- Cs4GaI5 (I4): SCAN (remark: doubtful) hole effective mass (harmonic mean over directions) 3.498 m₀
- SnCdPb₃S₅ (R3m), +1% uniaxial strain along [0001]: PET-OMat-S (machine-learned potential) V/N 25.4 Å³/atom
- Re₃Nb₂ (C2/m): HSE06 hybrid DFT ΔEf -0.18 eV atom⁻¹
- InFe₃ (Pm3̄m): MS-B86bl ΔEf 0.10 eV atom⁻¹
- As₄Se₃ (R3̄m): vdW-DF-cx second-order elastic constant C44 41.69 GPa, VRH Poisson's ratio 0.255
- PtCaAs₂O₈ (C2/m): DFT (PBEsol) static dielectric constant κ 15.1
- MgSiO₃ post-perovskite, -2% uniaxial strain along [010]: r2SCAN meta-GGA V/N 8.0 Å³/atom; vs experiment: unstrained MgSiO3 (Pbca): volume = 10.43 Å³/atom (diffraction)
- AlCuSeTe (I2₁2₁2₁): DFT (PBEsol) V/N 24.1 Å³/atom
- Rh₂SrB₂N (I4/mmm), at 2.5 GPa: HSE06 hybrid DFT DOS within ~0.2 eV of EF 0.135 states/eV per atom
- TaMn4Ru (F-43m), -1% biaxial strain in the (111) plane: r2SCAN meta-GGA DOS within ~0.2 eV of EF 0.870 states/eV per atom, energy difference ΔE with respect to the unstrained lattice 3.986 meV/atom, mean in-plane stress (negative in compression) -5.355 GPa
- AlIn₂Sb₃ (C222₁): HSE06 hybrid DFT computed smallest direct gap 0.899 eV
- AgPdNb₄ (Cmmm): r2SCAN meta-GGA lowest optical phonon frequency at Γ (imaginary shown as negative) 80.54 cm^-1
- CaFr₂Cl₄ (I4/mmm): LDA+SOC CBM effective mass 0.36 m₀
- ZnBaSi₃ (I4mm): r2SCAN meta-GGA ΔEf -0.19 eV atom⁻¹
- CdRh₂Pt (Cmmm): vdW-DF2 lowest optical phonon frequency at Γ (imaginary shown as negative) 33.01 cm^-1
- B2NP (P-4m2), -3% biaxial strain in the (110) plane: RS-DDH computed smallest direct gap 1.782 eV
- Pt₂RuIrO₈ (Immm): LDA+SOC DOS within ~0.4 eV of EF 0.531 states/eV per atom, maximum site-projected spin moment 0.088 μB, maximum magnitude of the site-projected orbital moment 0.017 μB
- Ca2AgCuAs2 (P-6m2): r2SCAN meta-GGA crystallographic density Dx 5.243 g/cc, nearest-neighbor distance averaged over all atoms 2.718 Å, lattice parameter a 4.324 Å, unit-cell parameter c 7.851 Å, mean Ca-site bond distance (CN = 12) 3.176 Å
- W₃VN₄ (Amm2): DFT (PBEsol) θD from elastic constants 611.0 K
- GaAuMg₂Se₄ (I4̄2m): MS1 V/N 25.4 Å³/atom
- CsVI3 (P63/mmc): r2SCAN meta-GGA (remark: not the ground state) net spin moment 0.60 μB/atom
- Zn₂Pd₂Ca (I4/mmm): r2SCAN meta-GGA V/N 18.7 Å³/atom
- Fe2GaV (Fm-3m): WC DOS within ~0.2 eV of EF 0.143 states/eV per atom
- Cd₄HgSe₄Te (Imm2): r2SCAN meta-GGA V/N 30.2 Å³/atom